DFT results

crystal  space group  case  theory  remark  result  expt.
SrZrPd2Bi2  R3m  -1% uniaxial strain along [1-100]  DFT-PBEsol  -  volume 25 Å³/atom  -
triclinic CdMgO4Zn2  P1, #1  -  SevenNet-0 (machine-learned potential)  -  volume 14 Å³/atom  -
orthorhombic CuHf2Ni  Amm2, #38  under biaxial strain of +1% in the (001) plane  DFT-PBEsol  -  density of states within about 0.2 eV of the Fermi level 0.967 states/eV per atom; mean Fermi velocity 2.264 10⁵ m/s; energy relative to the unstrained cell 1.649 meV/atom  -
trigonal CCdSSi  P3m1, #156  -1% uniaxial deformation along [0001]  DFT-PBEsol  -  theoretical smallest direct gap 1.051 eV  -
HfZr4O10  I4/m  +1% biaxial strain in the (100) plane  DFT-PBE  -  energy relative to the unstrained cell 3.178 meV/atom; mean in-plane stress, positive in tension 4.519 GPa  -
tetragonal Br3Cl3Cs2Sn2  P4mm, #99  -  PBE+D3  -  mean electron mass 0.13 m_e  -
anatase-type O2Zr  -  -1% uniaxial deformation along [001]  DFT-PBE  -  volume 15 Å³/atom  unstrained O2Zr (P21/c): volume 11.70 Å³/atom (diffraction)
tetragonal ordered Ba0.5Ca0.5F2  P4/mmm, #123  -  PET-MAD-S 1.6 (machine-learned potential)  -  volume 16 Å³/atom  -
monoclinic AsGa3P2  Cm, #8  Cm-type ordering  DFT-PBE  -  energy of formation -0.4 eV/atom  -
AlGaO3  R-3  +3% biaxial strain in the (0001) plane, other dimensions held  HSE06@PBE  -  theoretical smallest direct gap 5.061 eV  AlGaO3 (alloy, R-3c): band gap 6.45 eV (film, XPS energy-loss onset)
monoclinic ordered TiSi0.75Ge0.25  P2/m, #10  -  SCAN  -  density of states within about 0.2 eV of the Fermi level 0.490 states/eV per atom  -
matlockite-type BaClF  P4/nmm, #129  +1% uniaxial deformation along [110]  DFT-PBE  -  mean transverse strain -0.306 %  -
orthorhombic GeH4  Cmcm, #63  -  DFT-PBEsol  -  energy of formation 0.3 eV/atom  -
orthorhombic LiCH3O3  Pna21, #33  at 4 GPa  HSE06@PBE  -  theoretical smallest direct gap 7.144 eV  -
monoclinic IrNi2PdSi4  Pm, #6  under biaxial strain of -2% in the (010) plane  DFT-PBEsol  -  lattice constant a 5.152 Å; lattice constant b 3.493 Å; lattice constant c 5.779 Å; density 8.435 g/cm³; mean distance to the nearest neighbour 2.320 Å; shortest distance from Ni to its first shell of neighbours 2.265 Å  -
cubic BaO6SrTiZr  F-43m, #216  at the lattice parameters of BaSrHfZrO6  DFT-PBEsol  -  theoretical band gap 2.2 eV  -
tetragonal InO6Sr2Ta  I4/m, #87  -  LAK  doubtful: it includes the strain energy of another functional's geometry  energy relative to the C2/m structure 3.61 meV/atom  -
orthorhombic Cs2Pt3S2Se2  Fmm2, #42  -  GW (G₀W₀@PBE)  -  theoretical smallest direct gap 2.422 eV  -
MoSeTe  -  2D slab, in-plane strain: -1.5%, biaxial  DFT-PBEsol  -  energy relative to the unstrained cell 7.033 meV/atom; mean in-plane stress, positive in tension -2.122 N/m  -
SrPbHf2O6  Pmm2  -  DFT-PBE  doubtful  hole mass (harmonic mean over directions) 1.701 m_e  -
rhombohedral AsGa7P6  R3m, #160  -  GFN1-xTB (tight binding)  -  shear modulus (Hill average) 37.81 GPa; Young's modulus (Hill average) 95.44 GPa; elastic constant C11 123.3 GPa; elastic constant C12 42.21 GPa; elastic constant C13 34.53 GPa; elastic constant C33 132.0 GPa  -
trigonal Hg3SeTe2  P-3m1, #164  -  DFT-PBEsol  -  lowest optical phonon at the zone centre (negative if imaginary) -35.95 cm⁻¹  -
β-CuSe  -  +1.6% equibiaxial strain in (001), other strain components zero  DFT-PBEsol  doubtful  mean in-plane stress, positive in tension 3.329 GPa  -
Sb3In2GaSe6Te3  -  sheet  DFT-HSE06  -  theoretical band gap 0.9 eV  -
tetragonal Cl4Cs2Pt  P4/mmm, #123  -  DFT-PBEsol  -  lattice constant a 7.293 Å; lattice constant c 4.677 Å; density 4.023 g/cm³; mean distance to the nearest neighbour 2.638 Å  -
Ag2InSn  Cmmm  -2% biaxial strain in the (010) plane  PET-MAD-S 1.6 (machine-learned potential)  -  energy relative to the unstrained cell 6.186 meV/atom; mean in-plane stress, positive in tension -2.463 GPa  -
tetragonal ordered PdGe0.5Si0.5  P4mm, #99  -  DFT-r2SCAN  -  volume 15 Å³/atom  -
CaCd2ZnO4  Pm  -  DFT-PBE  -  energy of formation -1.5 eV/atom  -
HfTi2VO8  Cm  -  DFT-r2SCAN  -  lattice constant a 12.42 Å; lattice constant b 3.801 Å; lattice constant c 6.623 Å; density 5.034 g/cm³; mean distance to the nearest neighbour 1.863 Å; β of the conventional cell 107.0 °  -
tetragonal HfO6Sr2Zr  P4/mmm, #123  at the lattice parameters of Sr2ZrTiO6  DFT-r2SCAN  -  theoretical smallest direct gap 4.290 eV  -
Fe5ZnO8  F-43m  -  SevenNet-l3i5 (machine-learned potential)  -  volume 11 Å³/atom  -
hexagonal AlInO3  P63/mmc, #194  under biaxial strain of +0.5% in the (0001) plane  GW (G₀W₀@PBE)  -  theoretical smallest direct gap 4.358 eV  -